DFT results

Crystal  Symmetry  System  Method  Remark  Result  observed
Bi2FeAlO6  R3  +6.75% shear strain between [1-100] and [0001]  MACE-MPA-0+D3(BJ) (machine-learned potential)  -  energy difference ΔE with respect to the unstrained lattice 8.176 meV atom⁻¹; σ_shear 3.135 GPa  -
alpha-quartz SiO2  P3221  at 10 GPa  HSE06@PBE  -  calculated smallest valence-to-conduction band gap at the same k-point 8.308 eV  SiO2 (P42/mnm) at ambient pressure: optical gap = 8.75 eV (single crystal, 290 K, optical absorption threshold)
ordered AlP₀.₂₅Sb₀.₂₅As₀.₅  I4̄, tetragonal  +0.8% isotropic strain within the (001) plane  PBE0  -  calculated band gap 2.41 eV  -
Sr3Ru2SnO9  Cmmm  -  DFT (PBE)  -  DOS within ~0.4 eV of E_F 0.309 states/eV per atom; spin polarization near E_F -22.79 %; maximum atom-resolved spin moment 1.430 μ_B  -
tantalum disilicide  I4/mmm, tetragonal  -  DFT (PBEsol)  -  mass density 9.125 g cm⁻³; mean nearest-neighbor separation 2.665 Å; a-axis lattice constant 3.253 Å; c-axis lattice parameter 8.154 Å; average of the 10 shortest interatomic distances from the Ta site 2.684 Å  TaSi2 (P6222): density = 9.08 g/cm³
plumbous bromide  Pnma, orthorhombic  uniaxial strain ε = +2% along [100]  rev-vdW-DF2  -  calculated band gap 2.44 eV  -
InSbSTe2  -  sheet  DFT-LDA  without LO-TO splitting  highest phonon wavenumber at q = 0 (without LO–TO splitting) 233 cm^-1  -
ordered Sc₀.₅Al₀.₅YN₂  Cmmm, orthorhombic  -  PET-OMAD-S (machine-learned potential)  -  B_0 172 GPa  -
palladium  -  -  MS2  -  C44 64.85 GPa  C44 = 72 GPa (cubic, single crystal, 298 K, adiabatic)
AgLiS  Cmcm, orthorhombic  -  MACE-MPA-0+D3(BJ) (machine-learned potential)  -  volume per atom 17.5 Å^3/atom  -
ordered MnPS₁.₅Se₁.₅  R3, rhombohedral  -  DFT (PBE)  -  average electron effective mass 1.45 m₀  -
gallium sesquioxide  R3m, rhombohedral  in the unit cell of Al₂O₃  SevenNet-l3i5+D3(BJ) (machine-learned potential)  without LO-TO splitting  highest phonon wavenumber at q = 0 (without LO–TO splitting) 855 cm^-1  unstrained Ga2O3 (β, C2/m): highest zone-centre phonon = 772 cm⁻¹ (298 K, Ag(10), highest Raman-active mode)
ordered Mg₀.₅Cd₀.₅Se  P3m1, trigonal  -  DFT (PBEsol)  -  lowest q = 0 optical phonon frequency ν_opt (minus sign if imaginary) 40.77 cm^-1  -
trigermanium tetranitride  I4̄3d, cubic  -  PET-OMAD-S (machine-learned potential)  -  heat of formation -0.15 eV/atom  Ge3N4 (phase not stated): formation enthalpy = -61.9 kJ/mol (298 K)
rock-salt ScN  Fm-3m  -  DFT (PBEsol)  -  isotropic shear modulus μ (Hill approximation) 168.4 GPa; E_Hill 400.7 GPa; C11 434.7 GPa; C12 105.1 GPa; C44 170.9 GPa; Hill-averaged Poisson ratio 0.189  -
GaSe  -  sheet, +1% biaxial strain in its plane  DFT-LDA  -  ionization potential (IP) 6.00 eV  -